Simulation summary

CuCo2MnGe2 in P-3m1, #164
functional: GGA-PBEsol
density of states within about 0.2 eV of the Fermi level: 0.795 states/eV per atom
spin polarisation near the Fermi level: -18.35 %
largest spin moment on one atom: 2.822 μB

thenardite (sodium sulfate) in Fddd, #70, uniaxially strained by +3% along [100]
functional: HSE06@PBE
calculated band gap: 7.24 eV

Y2Si3P4O3 in P-421m
functional: GGA-PBE
density: 3.256 g/cm³
mean distance to the nearest neighbour: 2.016 Å
lattice constant a: 9.130 Å
lattice constant c: 5.310 Å
mean distance from the P site to its 2 nearest neighbours: 2.216 Å

WNbS2Se2 in P3m1, #156
functional: GFN1-xTB (tight binding)
remark: doubtful: it relaxed to a cell whose proportions differ from the given one's by over 8%
elastic constant C33: 108.5 GPa
elastic constant C44: 4.56 GPa
Poisson's ratio (Hill average): 0.328

Mg5Pb in R32, #155
functional: GGA-PBEsol
remark: doubtful
density of states within about 0.2 eV of the Fermi level: 0.476 states/eV per atom

ordered Mg0.5Zn0.5S0.5Se0.5 in P3m1, #156, (0001) in-plane biaxial strain of +1.5%
functional: GGA-PBEsol
electron effective mass: 0.16 electron masses

Pt4GeSi in C2/m
functional: GGA-PBE
density: 15.17 g/cm³
mean distance to the nearest neighbour: 2.455 Å
lattice constant a: 15.20 Å
lattice constant b: 4.047 Å
lattice constant c: 7.085 Å
β of the conventional cell: 117.7 °

Mg4Ni3 in C2/m, #12
functional: GGA-PBEsol
volume: 15.8 Å³ per atom

tetragonal spinel manganese(II,III) oxide, (100) in-plane biaxial strain of +1%
functional: GGA-PBEsol
remark: not the ground state
density of states within about 0.4 eV of the Fermi level: 0.256 states/eV per atom
spin polarisation near the Fermi level: 45.61 %
largest spin moment on one atom: 3.800 μB
energy relative to the unstrained cell: 1.469 meV/atom
mean in-plane stress, positive in tension: 2.291 GPa
lab value: unstrained Mn3O4 (hausmannite, I41/amd): ordered moment = 3.78 μB (for Mn, 29 K, tetrahedral A site)

MgZn5O6 in P3m1, #156, (10-10) in-plane biaxial strain of +1.6%
functional: GGA-PBE
volume: 12.6 Å³ per atom

potassium tantalate in Pm-3m, #221, (111) plane strained biaxially by +2.4%, remaining dimensions unchanged
functional: GGA-PBEsol
energy relative to the unstrained cell: 20.02 meV/atom
mean in-plane stress, positive in tension: 10.17 GPa

NiAg3 in I4/mmm, #139
functional: MACE-MPA-0 (machine-learned potential)
lowest optical phonon at the zone centre (negative if imaginary): 100.6 cm⁻¹

AgLi2F3 in Immm, #71, pressure: 4.5 GPa
functional: PBE+D4
electron effective mass: 0.69 electron masses

Ta3Ru3Ge2Si in P-6, #174
functional: MACE-MPA-0 (machine-learned potential)
lowest optical phonon at the zone centre (negative if imaginary): 37.59 cm⁻¹

FeB-type TiSi in Pnma, -1.2% uniaxial strain along [100]
functional: PET-OMat-S (machine-learned potential)
volume: 14.9 Å³ per atom

germanium selenide, atomically thin sheet, strained +0.75% along both in-plane axes
functional: GGA-PBE
lowest optical phonon at the zone centre (negative if imaginary): 74.23 cm⁻¹

ordered Mg0.5Zn0.5WO4 in P2, #3, (001) plane strained biaxially by +2%, remaining dimensions unchanged
functional: GGA-PBE
electron effective mass: 1.59 electron masses

HfZrTi4N6 in C2/m, #12
functional: GGA-PBEsol
volume: 10.1 Å³ per atom

TaWMo4P6 in Pmm2
functional: PET-MAD-S 1.6 (machine-learned potential)
formation energy: -0.68 eV per atom

TaMoC2 in P4/mmm, #123, fixed TaNbC2 cell
functional: PET-OMat-S (machine-learned potential)
shear modulus (Hill average): 147.4 GPa
Young's modulus (Hill average): 371.7 GPa
elastic constant C11: 461.6 GPa
elastic constant C12: 188.3 GPa
elastic constant C13: 134.1 GPa
elastic constant C33: 497.0 GPa

FePtNi6 in Cmcm, #63, (010) plane strained biaxially by +1.5%, remaining dimensions unchanged
functional: GGA-PBEsol
mean distance to the nearest neighbour: 2.483 Å
shortest distance from Fe to its first shell of neighbours: 2.447 Å
longest distance from Fe to its first shell of neighbours: 2.548 Å

Ti3TaCo8 in R3m, #160
functional: EAM (force field)
lowest optical phonon at the zone centre (negative if imaginary): 62.85 cm⁻¹

ordered Ga0.75Al0.25As0.75Sb0.25 in P3m1, #156
functional: GGA-PBEsol
lattice constant a: 4.081 Å
lattice constant c: 13.47 Å
density: 4.979 g/cm³
mean distance to the nearest neighbour: 2.483 Å
shortest distance from Ga to its first shell of neighbours: 2.466 Å
longest distance from Ga to its first shell of neighbours: 2.642 Å

Al3As2Sb in Cm, #8, (001) plane strained biaxially by +3%, remaining dimensions unchanged
functional: GGA-PBEsol
energy relative to the unstrained cell: 19.70 meV/atom
mean in-plane stress, positive in tension: 4.011 GPa

Ga2B3P5 in Imm2, #44
functional: GGA-PBEsol
remark: doubtful: the gap is so narrow that the bands may be inverted
hole mass (harmonic mean over directions): 0.271 m_e

Ag2SiO3 in Cmcm
functional: r2SCAN meta-GGA
volume: 14.3 Å³ per atom
lab value: Ag2SiO3 (P212121): volume = 13.35 Å³/atom (diffraction)

Cu2CdGeTe4 in I-4
functional: RPBE
remark: doubtful: it includes the strain energy of another functional's geometry
formation energy: -0.19 eV per atom

KAuO2 in Cmcm
functional: GGA-PBE
calculated smallest direct gap: 1.842 eV

SrCu2O3 in Cmmm
functional: r2SCAN meta-GGA
volume: 13.3 Å³ per atom

indium monosulfide, atomically thin sheet, fixed InSe cell
functional: PW91
ionization energy: 6.18 eV

Sr3Ru2O5Br2 in I4/mmm, #139
functional: PET-OMAD-S (machine-learned potential)
volume: 16.7 Å³ per atom

lanthanum lutetium oxide in Pnma, #62
functional: r2SCAN meta-GGA
hole mass (harmonic mean over directions): 1.094 m_e